First-principles data

Calculations on S at the N position in titanium nitride (space group I4/mmm) (under +0.75% of biaxial strain in the (001) plane, 1 in 16) with DFT (PBEsol) yield a unit cell dimension a of 2.997 angstrom, a unit-cell parameter c of 4.262 angstrom, a ⟨dNN⟩ (dopant site, 6-fold coordination) of 2.302 angstrom and an atomic volume change ΔΩ/Ω0 of 1.700 %.
Calculations on a (110)-oriented slab of indium antimonide (about 9 Å thick) with DFT (PBE) yield a unit cell dimension a of 4.687 angstrom, a lattice parameter b of 6.628 angstrom, an average nearest-neighbor distance of 2.851 angstrom and a thickness between the outermost atoms of 7.627 angstrom.
Calculations on Sc at the Ti position in AlB2-type titanium diboride (space group P6/mmm) (1 in 8) with DFT (r2SCAN) yield a unit cell dimension a of 3.037 angstrom, a unit-cell parameter c of 3.259 angstrom, a ⟨dNN⟩ (dopant site, 12-fold coordination) of 2.416 angstrom and an atomic volume change ΔΩ/Ω0 of 1.986 %.
Calculations on P at the S position in silver copper sulfide (space group Pnma) (1 in 8) with DFT (r2SCAN) yield a unit cell dimension a of 8.279 angstrom, a lattice parameter b of 3.901 angstrom, a unit-cell parameter c of 6.716 angstrom, a ⟨dNN⟩ (dopant site, 5-fold coordination) of 2.331 angstrom and an atomic volume change ΔΩ/Ω0 of 1.755 %.
With PBE+D3(BJ), we obtain for Bi at the Sn position in GeSSe3Sn (space group P3m1) (under -1.6% of biaxial strain in the (0001) plane, 1 in 4) a unit cell dimension a of 3.623 angstrom, a unit-cell parameter c of 12.09 angstrom, a ⟨dNN⟩ (dopant site, 6-fold coordination) of 2.730 angstrom and an atomic volume change ΔΩ/Ω0 of 0.683 %.
With DFT (PBEsol), we obtain for rhombohedral germanium selenide a unit cell dimension a of 3.916 angstrom and a unit-cell parameter c of 9.816 angstrom. When it is measured, c = 10.01 Å (powder XRD).
Calculations on Ga at the Ge position in rutile germanium dioxide (1 in 8) with DFT-LDA yield a unit cell dimension a of 4.402 angstrom, a unit-cell parameter c of 2.877 angstrom, a ⟨dNN⟩ (dopant site, 6-fold coordination) of 1.935 angstrom and an atomic volume change ΔΩ/Ω0 of 1.199 %.
Calculations on nickel phosphorus trisulfide (space group C2/m) with PBE+D3(BJ) yield a unit cell dimension a of 5.748 angstrom, a lattice parameter b of 9.960 angstrom and a unit-cell parameter c of 6.446 angstrom. In the lab, it shows a = 5.816, b = 10.074, c = 6.621 Å (monoclinic layered, single crystal, 293 K, single-crystal XRD, on the paper's own axes).
Calculations on Fe substituting for W (next to 6 S) in W2S3Se (space group P3m1) (under +1% of biaxial strain in the (0001) plane, 1 in 8) with PBE+D3(BJ) yield a unit cell dimension a of 3.216 angstrom, a unit-cell parameter c of 12.18 angstrom, a ⟨dNN⟩ (dopant site, 6-fold coordination) of 2.350 angstrom and an atomic volume change ΔΩ/Ω0 of -0.635 %.
Calculations on N3Sc2Y (space group C2/m) with DFT (PBE) yield a unit cell dimension a of 17.08 angstrom, a lattice parameter b of 3.288 angstrom and a unit-cell parameter c of 5.697 angstrom.
With DFT (PBE), we obtain for Sr at the Ba position in AsBa2Br2K (space group Amm2) (1 in 8) a unit cell dimension a of 12.55 angstrom, a lattice parameter b of 4.624 angstrom, a unit-cell parameter c of 8.009 angstrom, a ⟨dNN⟩ (dopant site, 7-fold coordination) of 3.380 angstrom and an atomic volume change ΔΩ/Ω0 of -1.297 %.
With DFT (PBE), we obtain for Zn at the In position in AsGaInP (space group Pmm2) (1 in 8) a unit cell dimension a of 4.076 angstrom, a lattice parameter b of 4.114 angstrom, a unit-cell parameter c of 5.863 angstrom, a ⟨dNN⟩ (dopant site, 4-fold coordination) of 2.440 angstrom and an atomic volume change ΔΩ/Ω0 of -1.726 %.
With DFT (PBEsol), we obtain for Sn substituting for In (4-fold site) in InAlO3 (space group Cm) (25% Sn) a unit cell dimension a of 12.08 angstrom, a lattice parameter b of 3.136 angstrom, a unit-cell parameter c of 5.963 angstrom, a ⟨dNN⟩ (dopant site, 4-fold coordination) of 2.054 angstrom and an atomic volume change ΔΩ/Ω0 of 0.638 %.
With r2SCAN+D3(BJ), we obtain for Se substituting for Te in PtTe2 (space group P-3m1) (1 in 18) a unit cell dimension a of 4.021 angstrom, a unit-cell parameter c of 5.280 angstrom, a ⟨dNN⟩ (dopant site, 3-fold coordination) of 2.598 angstrom and an atomic volume change ΔΩ/Ω0 of -0.764 %.
Calculations on Co at the Ni position (site 2 of 3) in Ni3PtSi4 (space group P4mm) (16.7% Co) with DFT (PBE) yield a unit cell dimension a of 3.223 angstrom, a unit-cell parameter c of 9.613 angstrom, a ⟨dNN⟩ (dopant site, 10-fold coordination) of 2.523 angstrom and an atomic volume change ΔΩ/Ω0 of -0.791 %.
With DFT (PBEsol), we obtain for Ir3Mo (space group Pm-3m) a unit cell dimension a of 3.850 angstrom.
Calculations on LiMgN (space group Imm2) (under -2.4% of biaxial strain in the (110) plane) with DFT (PBE) yield a unit cell dimension a of 3.450 angstrom, a lattice parameter b of 3.577 angstrom and a unit-cell parameter c of 4.879 angstrom.
With DFT (PBEsol), we obtain for ordered W0.8Mo0.2 (space group C2/m) a unit cell dimension a of 12.98 angstrom, a lattice parameter b of 4.459 angstrom, a unit-cell parameter c of 2.723 angstrom, a density of 17.70 g/cm³, an average nearest-neighbor distance of 2.723 angstrom and an angle between the a and c axes of the conventional cell of 98.07 °.
Calculations on S10Sn4Ta (space group P-3m1) with rVV10 yield a unit cell dimension a of 3.674 angstrom and a unit-cell parameter c of 29.35 angstrom.
Calculations on GeSi5 (space group P2/m) with DFT (PBEsol) yield a unit cell dimension a of 6.697 angstrom, a lattice parameter b of 3.868 angstrom and a unit-cell parameter c of 9.464 angstrom.
Calculations on monoclinic GaAlO3 (space group C2/m) with DFT (PBEsol) yield a unit cell dimension a of 12.02 angstrom, a lattice parameter b of 2.963 angstrom, a unit-cell parameter c of 5.728 angstrom, a density of 4.859 g/cm³, an average nearest-neighbor distance of 1.847 angstrom and an angle between the a and c axes of the conventional cell of 104.2 °.
With DFT (PBEsol), we obtain for shcherbinaite (vanadium pentoxide) a unit cell dimension a of 3.549 angstrom, a lattice parameter b of 11.56 angstrom, a unit-cell parameter c of 4.339 angstrom, a density of 3.394 g/cm³, an average nearest-neighbor distance of 1.691 angstrom and a min. internuclear distance of 1.578 angstrom. Measurements on it find a = 3.564, b = 11.512, c = 4.368 Å (292 K, diffraction, on the paper's own axes) and a density of 3.35 g/cm³ (298 K).
Calculations on Zn substituting for Al in Mo6PtAl (space group Pm-3) (1 in 4) with DFT (PBE) yield a unit cell dimension a of 4.982 angstrom, a ⟨dNN⟩ (dopant site, 12-fold coordination) of 2.776 angstrom and an atomic volume change ΔΩ/Ω0 of -0.118 %.
With DFT (PBEsol), we obtain for barium (space group Im-3m) a unit cell dimension a of 4.885 angstrom, a density of 3.912 g/cm³, an average nearest-neighbor distance of 4.231 angstrom and an average distance from Ba to its 8 nearest neighbors of 4.231 angstrom. In experiments on Ba (Im-3m), a = 5.01 Å (bcc, 298 K) and the density is 3.58 g/cm³ (293 K).